{"compound": "Pb2HgS2Te", "space_group": "P3m1", "method": "GGA-PBE", "V/N [A^3/atom]": 33.5}
{"compound": "rhombohedral ordered ZnS₀.₇₅Se₀.₂₅", "space_group": "R3m, rhombohedral", "method": "Stillinger-Weber (force field)", "V/N [A^3/atom]": 20.6}
{"compound": "orthorhombic AuTe₂I", "space_group": "Pmma, orthorhombic", "method": "GGA-PBEsol", "V/N [A^3/atom]": 29.9, "lab value": "volume 30.24 Å³/atom (diffraction)"}
{"compound": "orthorhombic NbMnB₂", "space_group": "Amm2, orthorhombic", "system": "spins alternating (100) planes", "method": "GGA-PBE", "V/N [A^3/atom]": 10.0}